DFT results

- tetragonal Gd₂VO₄(AsO₄) (I4̄m2, tetragonal): r2SCAN zz component of the V electric-field-gradient tensor in its principal axis system -4.47 ×10²¹ V/m², η_Q(V) 0.00, magnitude of e²qQ/h at the V site 5.62 MHz, highest ν_NQR(V) 1.20 MHz, zz component of the As electric-field-gradient tensor in its principal axis system -3.30 ×10²¹ V/m², η_Q(As) 0.00
- rhombohedral gallium sesquisulfide (Ga₂S₃) (R3̄m, rhombohedral): GW (G0W0 from r2SCAN) computed lowest direct bandgap 1.57 eV, QP weight at the VBM 0.75, renormalisation factor Z at the conduction-band minimum 0.78, computed SOC-corrected band gap 1.15 eV, computed smallest same-k valence-to-conduction gap with SOC 1.57 eV [experimental value: Ga2S3 (Cc): band gap 2.8 eV; Ga2S3 (monoclinic, Cc): band gap 3.05 eV (single crystal, 300 K, thermoreflectance)]
- orthorhombic NaNpO₂(CO₃) (Pmn2₁, orthorhombic): r2SCAN valence-band effective DOS at 300 K 7.2e+20 cm⁻³, spacing between the uppermost valence band and the next one of like spin 0.00 eV, energy offset to the valence-band maximum of the other spin channel 1.69 eV
- tetragonal La₂Au₄Zn₃Ga (P4̄m2, tetragonal): r2SCAN shear elastic modulus 10.8 GPa, Young modulus 31.4 GPa, Poisson's ratio ν 0.45, density 10.7 g/cm³, K 97.0 GPa, A^U 24